PBEsol+SOC predicts that TiTaAl2 (P4/mmm) has a density of states within about 0.2 eV of the Fermi level of 0.661 states/eV per atom and a mean Fermi velocity of 3.966 10⁵ m/s.
EAM (force field) predicts that AgAl4 (I4/m) has a volume of 16.7 Å³/atom.
DFT (PBEsol) gives Au2CuY3 (P-3m1) a density of 9.235 g/cm³, a mean distance to the nearest neighbour of 2.990 Å, a lattice constant a of 4.961 Å, a lattice constant c of 6.109 Å, a mean distance from Cu to its 8 nearest neighbours of 3.043 Å and a mean distance from Au to its 8 nearest neighbours of 3.045 Å.
DFT (PBEsol) gives ordered W0.5Mo0.5 (Cmmm) a volume of 15.5 Å³/atom.
DFT (PBEsol) gives Fe2SrAs2 (Fmmm) a bulk modulus of 83 GPa. Experimentally, Fe2SrAs2 (I4/mmm) has a bulk modulus of 63.63 GPa (powder, 295 K, synchrotron X-ray diffraction in helium).
MEAM (force field) predicts that Pt2Al3 (P-3m1) (-1.5% biaxial strain in the (0001) plane) has an energy relative to the unstrained cell of 7.678 meV/atom and a mean in-plane stress, positive in tension of -5.146 GPa.
DFT (PBE) predicts that Al3AsSb2 (I-4m2) has an electron effective mass of 0.10 m_e.
PBEsol on HSE06 bands + spin-orbit coupling predicts that ordered Sc0.5Ga0.5N (R-3m) (-0.5% biaxial strain in the (0001) plane) has an electron mobility at 300 K (mean over directions) of 285.0 cm²/(V s), an electron mobility at 300 K (in the strained plane, on average) of 276.1 cm²/(V s), an electron mobility at 300 K (normal to the strained plane) of 302.8 cm²/(V s), a hole mobility at 300 K (mean over directions) of 122.6 cm²/(V s), a hole mobility at 300 K (in the strained plane, on average) of 60.57 cm²/(V s) and a hole mobility at 300 K (normal to the strained plane) of 246.5 cm²/(V s).
PET-OMAD-S (machine-learned potential) predicts that B19 MoIr (Pmma) has a shear modulus (Hill average) of 159.8 GPa, a Young's modulus (Hill average) of 408.3 GPa, a Poisson's ratio (Hill average) of 0.278, a longitudinal speed of sound in a polycrystal of 5.615 km/s, a transverse speed of sound in a polycrystal of 3.114 km/s and an elastic Debye temperature of 423.3 K.
MACE-MPA-0 (machine-learned potential) predicts that zinc-blende InP (-2% biaxial strain in the (110) plane) has an energy relative to the unstrained cell of 8.217 meV/atom and a mean in-plane stress, positive in tension of -2.479 GPa.
GW (G₀W₀@PBE) gives HAlO2 (Pmn2_1) a calculated smallest direct gap of 8.877 eV.
DFT (PBEsol) gives TaWMoAs3 (P3m1) a resistivity at 300 K of 23.5 μΩ cm.
optB88-vdW predicts that PtCuAl2 (P3m1) (remark: doubtful) has a mean Fermi velocity of 6.955 10⁵ m/s.
DFT (PBEsol) gives CuAgGe2 (P-3m1) a calculated band gap of 0.00 eV.
PET-OMAD-S (machine-learned potential) gives Ga2Se3 (R-3c) an elastic constant C44 of 8.09 GPa, a Poisson's ratio (Hill average) of 0.396, a longitudinal speed of sound in a polycrystal of 3.995 km/s, a transverse speed of sound in a polycrystal of 1.661 km/s and an elastic Debye temperature of 201.8 K.
DFT (PBEsol) predicts that Cu2RhPt (I-4m2) has a lowest optical phonon at the zone centre (negative if imaginary) of 140.3 cm⁻¹.